DFT results

SrPbTi2O6 in Pmm2
functional: DFT (r2SCAN)
calculated smallest direct gap: 3.269 eV

Ca3AsSb in Pm-3m
functional: vdW-DF-C09
energy of formation: -0.99 eV/atom

Li2CdMn3O8 in R-3m, -1.5% biaxial strain parallel to (11-20)
functional: DFT-PBE
net moment: 0.64 μB/atom

rock-salt AgCl in Fm-3m, +2% biaxial strain in the (001) plane
functional: r²SCAN+D3(BJ)
energy relative to the unstrained cell: 3.244 meV/atom
mean in-plane stress, positive in tension: 1.272 GPa

InAl2As3 in I-4m2, on the lattice of InAl2Sb3
functional: hybrid DFT (HSE06)
calculated band gap: 0.17 eV

InGa2AlO6 in Cm
functional: rSCAN
calculated band gap: 3.00 eV

hexagonal-diamond Ge in P63/mmc
functional: DFT-PBEsol
lattice constant a: 4.006 Å
lattice constant c: 6.607 Å
density: 5.253 g/cm³
mean distance to the nearest neighbour: 2.458 Å
shortest distance from Ge to its first shell of neighbours: 2.458 Å
longest distance from Ge to its first shell of neighbours: 2.473 Å
experimental value: Ge (P63/mmc): a = 3.986, c = 6.577 Å (nanostructure, synchrotron X-ray diffraction); Ge (diamond, Fd-3m): density = 5.36 g/cm³ (293 K)

TaAl3 in I4/mmm, lattice parameters set to HfAl3 values
functional: DFT-PBE
mean distance to the nearest neighbour: 2.791 Å
mean distance from the Ta site to its 12 nearest neighbours: 2.914 Å

MnFePd3Ni3 in Amm2
functional: DFT-PBEsol
net moment: 1.19 μB/atom

ZnFeNiO4 in Imma, +0.5% biaxial strain parallel to (100)
functional: DFT-PBE
net moment: 0.00 μB/atom

MgPb2Se2Te in Imm2, -0.75% biaxial strain parallel to (010)
functional: MACE-MPA-0 (machine-learned potential)
volume: 28.7 Å³/atom

KTlTeCl6 in P4/nmm
functional: PET-OMat-S (machine-learned potential)
highest zone-centre vibration of the computed cell: 283.2 cm⁻¹
energy relative to the F-43m order: 0.296 meV/atom

TiSiC2 in P63mc
functional: DFT-PBEsol
energy of formation: -0.07 eV/atom

Au3Pb in Pmmn
functional: PET-MAD-S 1.6 (machine-learned potential)
shear modulus (Hill average): 12.22 GPa
Young's modulus (Hill average): 34.55 GPa
Poisson's ratio (Hill average): 0.414
longitudinal speed of sound in a polycrystal: 2.323 km/s
transverse speed of sound in a polycrystal: 0.892 km/s
elastic Debye temperature: 108.2 K

tau-MnAl in P4/mmm
functional: DFT-PBE
density of states within about 0.2 eV of the Fermi level: 0.540 states/eV per atom
mean Fermi velocity: 4.630 10⁵ m/s
spin polarisation near the Fermi level: -39.57 %
largest spin moment on one atom: 2.369 μB
experimental value: MnAl (τ, P4/mmm): ordered moment = 1.94 μB (for Mn)

LaNi2P2 in I4/mmm, +1% [110] uniaxial strain
functional: DFT-PBE
lattice constant a: 4.024 Å
lattice constant c: 9.612 Å
density: 6.789 g/cm³
mean distance to the nearest neighbour: 2.471 Å
shortest distance from La to its first shell of neighbours: 3.095 Å
longest distance from La to its first shell of neighbours: 3.134 Å
experimental value: unstrained LaNi2P2 (I4/mmm): a = 4.01, c = 9.604 Å (295 K, X-ray diffraction)

Al4P2AsSb in Pmm2
functional: SevenNet-l3i5 (machine-learned potential)
shear modulus (Hill average): 31.82 GPa
Young's modulus (Hill average): 81.94 GPa

PbSb2Te4, ultrathin sheet
functional: DFT (r2SCAN)
ionization energy: 5.28 eV

Ga8Se7S in P3m1, -2.4% biaxial strain parallel to (0001)
functional: PBE+D3(BJ)
volume: 23.2 Å³/atom

SbNbC2, ultrathin sheet, lattice parameters set to SbVC2 values
functional: rev-vdW-DF2
remark: doubtful
electron affinity: 5.62 eV

CoNiB in Ima2, +1.6% (001) biaxial strain, out-of-plane dimension fixed
functional: DFT-PBEsol
mean distance to the nearest neighbour: 2.116 Å
shortest distance from Co to its first shell of neighbours: 2.111 Å
longest distance from Co to its first shell of neighbours: 2.716 Å

Ge3Si3N8 in Pm, -2% biaxial strain in the (001) plane
functional: DFT-PBE
remark: doubtful
hole mass (harmonic mean over directions): 9.224 m_e

Ti4SiN3 in P63/mmc
functional: PET-OMat-S (machine-learned potential)
energy of formation: -1.52 eV/atom

Ta3NbO10 in Pm
functional: DFT-PBEsol
lattice constant a: 3.883 Å
lattice constant b: 3.839 Å
lattice constant c: 12.99 Å
density: 6.826 g/cm³
mean distance to the nearest neighbour: 1.904 Å
β of the conventional cell: 90.09 °

Ta6PtPd in P4/mmm
functional: DFT-PBE
volume: 17.4 Å³/atom

GaAl2BP4 in P3m1
functional: DFT-PBEsol
calculated smallest direct gap: 0.752 eV

Hf2TiC3 in I4/mmm
functional: DFT-PBE
remark: doubtful: it includes the strain energy of another functional's geometry
energy of formation: -0.89 eV/atom

NbW2MoSi8 in P2/m, +0.75% biaxial strain in the (010) plane
functional: DFT (LDA)
lattice constant a: 6.454 Å
lattice constant b: 3.182 Å
lattice constant c: 8.571 Å
density: 7.954 g/cm³
mean distance to the nearest neighbour: 2.611 Å
shortest distance from Mo to its first shell of neighbours: 2.609 Å

Ta2TiN3 in P-6
functional: PET-OMat-S (machine-learned potential)
lowest optical phonon at the zone centre (negative if imaginary): 154.7 cm⁻¹

TiW2B6 in R-3m, on the lattice of TiMn2B6
functional: DFT-PBEsol
density of states within about 0.2 eV of the Fermi level: 0.374 states/eV per atom

Ga3AlP4 in Amm2, +0.75% biaxial strain in the (001) plane
functional: PBE0@PBE
calculated band gap: 2.76 eV

Al3TeSeS, ultrathin sheet
functional: revPBE
remark: doubtful: it includes the strain energy of another functional's geometry
energy of formation: -0.63 eV/atom